Q: What does DFT-PBEsol give for beta-H3RbSi?
A: The V/N is 17.1 Å³/atom.

Task: estimate the DFT (LDA) result for Co2NiTa (space group P4/mmm).
Answer: electronic DOS in a window of about ±0.2 eV centered on the Fermi energy 0.810 states/eV per atom, mean Fermi velocity ⟨vF⟩ 2.141 10⁵ m/s, spin polarization ratio near the Fermi energy -34.20 % and largest on-site spin moment 0.334 Bohr magnetons

Q: What does DFT-HSE06 give for Ge3NiPd2Ti3 (space group Amm2) (+3% uniaxial strain along [100])?
A: The electronic DOS in a window of about ±0.2 eV centered on the Fermi energy is 0.302 states/eV per atom, the energy relative to the unstrained structure is 5.771 meV atom⁻¹ and the longitudinal stress in uniaxial tension (+) or compression (−) is 4.320 GPa.

Task: estimate the DFT-HSE06 result for BrF3PdRbTl (space group Pm) (-1% biaxial strain in the (001) plane).
Answer: calculated energy band gap 2.88 eV

Q: What does DFT-PBEsol give for NiP2Si (space group P-4m2)?
A: The θD from elastic constants is 434.3 K.

Q: What does DFT-PBEsol give for Ba3O2P2S6 (space group P-3m1)?
A: The formation enthalpy is -1.72 eV atom⁻¹.

Task: estimate the DFT-PBEsol result for Li2S2SeSi (space group Cc).
Answer: orientationally averaged electronic relative permittivity εr,∞ 4.701 and orientationally averaged refractive index in the long-wavelength limit 2.168

Task: estimate the HSE06+BSE result for Ta2O5 (space group Pmmn) (+0.8% biaxial strain in the (100) plane).
Answer: n(589 nm) with excitonic effects 2.234
Measurements on unstrained Ta2O5 (phase not stated) find a refractive index of 2.28 (at 400 nm).

Q: What does PET-OMAD-S (machine-learned potential) give for AgY (space group Cmcm)?
A: The bulk modulus B0 is 69 GPa.
Measurements on AgY (Pm-3m) find a bulk modulus of 70.1 GPa (single crystal, from measured single-crystal elastic constants).

Task: estimate the DFT-r2SCAN result for Mo2TaV (space group C2/m).
Answer: λep 0.416 and mean free path le of conduction electrons at 300 K 9.113 nm

Task: estimate the DFT-r2SCAN result for AlAsO4 (space group P2/c).
Answer: me* 0.38 m_e

Task: estimate the DFT-HSE06 result for CN3V2W2 (space group Pm) (on the lattice of Nb2V2CN3).
Answer: electronic DOS in a window of about ±0.2 eV centered on the Fermi energy 0.299 states/eV per atom

Task: estimate the DFT-PBEsol result for GaGeSb (space group R-3m).
Answer: V/N 26.7 Å³/atom

Task: estimate the DFT (LDA) result for Ru2Si (space group Fm-3m).
Answer: V/N 14.1 Å³/atom

Task: estimate the DFT-r2SCAN result for BaPd2 (space group P6/mmm) (remark: without LO-TO splitting).
Answer: highest-frequency Γ mode without LO–TO splitting 203 1/cm

Q: What does DFT-PBEsol give for YAl2Si2 (space group C2/m)?
A: The formation enthalpy is -0.34 eV atom⁻¹.